Calculated properties

C2N4S2 (space group #12) / rev-vdW-DF2 / atomic volume: 15.7 A^3/atom
Cu3Mn4ThO12 (space group #204) / r2SCAN meta-GGA / atomic volume: 9.9 A^3/atom; vs measured: volume = 9.96 Å³/atom (diffraction)
PbC6ClF (space group #1) / r2SCAN meta-GGA / atomic volume: 14.7 A^3/atom
rock-salt SrSe (space group Fm-3m) / r2SCAN meta-GGA / atomic volume: 30.9 A^3/atom; vs measured: volume = 30.23 Å³/atom (diffraction)
Sr2BiFeO6 (space group #14) / r2SCAN meta-GGA / atomic volume: 13.2 A^3/atom
Cs5MnO4 (space group #2) / r2SCAN meta-GGA / atomic volume: 27.5 A^3/atom
La3CrN5 (space group #140) / r2SCAN meta-GGA / atomic volume: 14.8 A^3/atom
TlSbTe2 (space group P-3m1) / r²SCAN+rVV10 / atomic volume: 33.8 A^3/atom; vs measured: TlSbTe2 (R-3m): volume = 32.93 Å³/atom (diffraction)